Simulation summary

| crystal | symmetry | case | experiment | method | computed band gap Eg [eV] |
|---|---|---|---|---|---|
| Zr2Pt2GeSn | R3m, rhombohedral | fixed Ti2Pt2GeSn cell | - | HSE06 hybrid DFT | 1.55 |
| BaMg2P2 | I4/mmm | - | - | HSE06 hybrid DFT | 1.32 |
| lead disulfide | Pnnm, orthorhombic | - | - | r2SCANh | 1.25 |
| pyrite-type zinc dioxide | - | - | ZnO2 (Pa-3): band gap 4.5 eV (nanostructure, optical measurement) | DD-r2SCANH | 5.41 |
| vanadium(IV) selenide | Pnma, orthorhombic | - | - | HSE06 hybrid DFT | 0.00 |
| wurtzite boron monophosphide | P6_3mc, hexagonal | uniaxial [0001] strain of -1.2% | unstrained BP (zinc blende, F-43m): band gap 2.0 eV | r2SCAN meta-GGA | 1.19 |
| trigonal elemental selenium | - | - | band gap 1.74 eV (hexagonal, 300 K, direct) | HSE06+D3(BJ) | 1.53 |
| Nb4Co5Ir3 intermetallic | P2/m, monoclinic | - | - | HSE06 hybrid DFT | 0.00 |